Q: What does r²SCAN+rVV10 give for TlYTe2 (R-3m)?
A: The D_calc is 6.65 g/cm³, the formation energy ΔEcp relative to the most competing phases is -55 meV atom⁻¹ and the atomization energy per atom is 4.15 eV/atom.
In the lab, it shows a density of 6.49 g/cm³ (α-NaFeO2 type, X-ray density).

Q: What does an estimate of Ce³⁺'s light (r²SCAN+U ΔSCF and a learned potential's force constants, scaled to measurement) give for LaY3O6 (R3)?
A: The predicted energy of the 5d–4f luminescence of Ce³⁺ is 2.46 eV.

Task: estimate the r2SCAN result for Y7Cr8O24 (Pm, monoclinic).
Answer: ΔEf -3.04 eV/atom

Q: What does r²SCAN+rVV10 give for AgZr7S14 (P-3, trigonal)?
A: The ΔEf is -1.69 eV/atom.